Simulation summary

Formula	Symmetry	System	Theory	Remark	Result	experiment
SrMnIn3	Pm-3m, No. 221	-	DFT (r2SCAN)	-	shear modulus (Hill average) 23.52 GPa; Young's modulus (Hill average) 59.74 GPa; largest spin moment on one atom 3.158 μB; Poisson's ratio (Hill average) 0.270; longitudinal speed of sound in a polycrystal 3.547 km/s; transverse speed of sound in a polycrystal 1.990 km/s	-
SrCr2O5	P2_1/m, No. 11	-	DFT (r2SCAN)	-	shear modulus (Hill average) 48.30 GPa; Young's modulus (Hill average) 119.3 GPa; highest zone-centre vibration of the computed cell 891.9 cm⁻¹; largest spin moment on one atom 1.606 μB; Poisson's ratio (Hill average) 0.235; longitudinal speed of sound in a polycrystal 5.632 km/s	-
HfZr2N	Cmc2_1, No. 36	-4.5% biaxial strain in the (010) plane	DFT (r2SCAN)	-	density of states within about 0.2 eV of the Fermi level 0.644 states/eV per atom; energy relative to the unstrained cell 67.13 meV/atom; mean in-plane stress, positive in tension -13.99 GPa	-
YNi2Zn	Pmma, No. 51	-	DFT (PBEsol)	-	formation energy -0.43 eV/atom	-
C23H11F5Te2S2	P-1, No. 2	-	rVV10	without LO-TO splitting	highest zone-center phonon 3167 cm-1	-
MgZnO2	Pmmn, No. 59	-	MACE-MPA-0 (machine-learned potential)	-	volume 9.9 Å³/atom	-
CeNi	R-3m, No. 166	-	DFT (PBEsol)	-	formation energy 0.19 eV/atom	CeNi (Cmcm): formation enthalpy -60.6 kJ/mol (powder, high-temperature direct synthesis calorimetry)
PbCd2Se2Te	P3m1, No. 156	-	SCAN+rVV10	-	density of states within about 0.2 eV of the Fermi level 0.053 states/eV per atom	-